Within Boltzmann transport at a constant relaxation time (r²SCAN's bands fitted to HSE06's, with spin-orbit coupling), CdSb2 [I4122] (temperature: 600, bands: hse06) is found to have a Seebeck coefficient S at 600 K and zero doping of -133 μV K⁻¹.
Sc3HfN4 [P63/mmc] was studied in r2SCAN meta-GGA, where its transport spin polarization (negative if minority spins dominate) equals 0.00 %, its minimum plasma energy ħω_p over all directions equals 1.59 eV, its plasma frequency maximized over polarization directions equals 3.07 eV, its ρλ product equals 25.8 10⁻¹⁶ Ω m², its ρ_0λ along the optimal transport axis equals 19.9 10⁻¹⁶ Ω m² and its resistivity scaling figure of merit ρ_0 × λ (worst axis) equals 62.1 10⁻¹⁶ Ω m².
Y4AsSe3 [P4/mmm] was studied in r2SCAN meta-GGA, where its shear elastic modulus equals 45 GPa and its Young's modulus E equals 114 GPa.
AlZr6N8 (100) [Fm-3m] was studied in r2SCAN meta-GGA, where its surface energy γ equals 1.5 J/m^2.
CrGeTaN4 [P4122] was studied in r2SCAN meta-GGA, where its upshift of the highest-wavenumber Raman line at 1% compressive linear strain equals 35.9 cm^-1.
pyrochlore dysprosium titanate was studied in HSE06 hybrid DFT (remark: 4f levels left out), where its computed band-gap energy equals 4.5 eV.
CsTaB2O6 [Pmn21] was studied in r²SCAN+rVV10, where its compression modulus equals 69 GPa.
Within r2SCAN meta-GGA, MgAl2SiN4 [Pmn21] is found to have a magnetic moment of 0.0 μB per atom.
Within r²SCAN+U, Be2Mn3O8 [R-3m] is found to have a mean atomic volume of 9 A^3/atom.
Ba4HfTi3O12 [R3m] was studied in r2SCAN meta-GGA, where its E_f equals -3.5 eV atom⁻¹.
Within r²SCANh, Mg4Si3As6Te [R3] is found to have a magnetic moment of 0.0 μB per atom.
Within r2SCAN meta-GGA, the (11-20) surface of Ba2BiNbO6 [R-3] is found to have an E_vac − E_VBM of 5.6 eV.
Within r²SCAN+rVV10, Cu2Mg2CdTe4 (10-10) [P-3m1] is found to have a surface energy γ of 0.5 J/m^2.
LiMoN2 [P63/mmc] was studied in r2SCAN meta-GGA, where its root-mean-square Fermi speed ⟨v_F²⟩^(1/2) equals 3.38 10⁵ m/s, its plasma frequency ω_p along a equals 4.66 eV, its plasma frequency for light polarized along b equals 4.66 eV and its Drude plasma frequency for E ∥ c equals 3.14 eV.
AgScTe2 [R3m] (temperature: 900, bands: hse06, carriers: electrons, doping: 19) was studied in derived from AMSET without the carriers' screening of phonons (r²SCAN's bands fitted to HSE06's, with spin-orbit coupling), and from the phonons' Boltzmann equation (r²SCAN), where its maximum n-type thermoelectric figure of merit at 900 K (κ_L scaled from 300 K) equals 2.15.
DySi3O [R-3m] (temperature: 300) was studied in Boltzmann equation in r²SCAN+rVV10, where its average lattice thermal conductivity at room temperature from the Boltzmann transport equation with r2SCAN equals 15.95 W/(m·K), its smallest principal value of the lattice thermal conductivity tensor at room temperature from r²SCAN with van der Waals interactions equals 4.53 W/(m·K), its κ_lat anisotropy (most conductive over least conductive direction) at room temperature in r2SCAN with a dispersion correction equals 4.8, its mean relative phonon linewidth at room temperature (dispersion-corrected r2SCAN) equals 0.8 % and its off-diagonal fraction κ_OD/κ_L at room temperature (BTE, r2SCAN) equals 1.37 %.
Within r2SCAN meta-GGA, LiNi4Be3 [Im-3m] is found to have a mean atomic volume of 9 A^3/atom.
Within Boltzmann equation in r²SCAN+rVV10, perovskite BaZrS3 [Pnma] is found to have an off-diagonal fraction κ_OD/κ_L at room temperature (BTE, r2SCAN) of 21.99 %, a r2SCAN Boltzmann-transport lattice thermal conductivity anisotropy (highest/lowest direction) at room temperature of 1.15, a r2SCAN BTE phonon thermal conductivity κ_ph in the direction of poorest heat conduction at room temperature of 1.84 W/(m·K), a mean phonon Γ/ω at room temperature (r2SCAN BTE) of 4.42 % and an average κ_lat (r2SCAN+vdW, 300 K) of 1.97 W/(m·K). In the lab, it shows a thermal conductivity of 1.55 W/(m K) (295 K, time-domain thermoreflectance).
Cs2TlAs3P4 [Cc] was studied in DD-r²SCANH with spin-orbit coupling, where its computed band-gap energy equals 2.3 eV.
Within r²SCAN+U+rVV10, Cu(CO)(PF6) [P213] is found to have a compression modulus of 17 GPa.
Within HSE06 hybrid DFT, Ga2Se5 [C2] is found to have a computed lowest direct bandgap of 2.43 eV and a bandgap calculated with spin–orbit coupling (SOC) of 2.09 eV.
tungsten disilicide [Cccm] was studied in r2SCAN meta-GGA, where its compression modulus equals 236 GPa. Experimentally, WSi2 (I4/mmm) has a bulk modulus of 222 GPa.
LaYIn2Bi4 [Pm] (spin-orbit: if heavy) was studied in Ziman's formula (on r²SCAN's electron-phonon coupling, with PBEsol's spin-orbit correction), where its temperature coefficient of the phonon-limited resistivity at room temperature (r2SCAN, with any spin-orbit correction) equals 0.342 % per K.
Within r2SCAN meta-GGA, KLi2Ba4Ru2H15 [P-3m1] is found to have a mean atomic volume of 13 A^3/atom.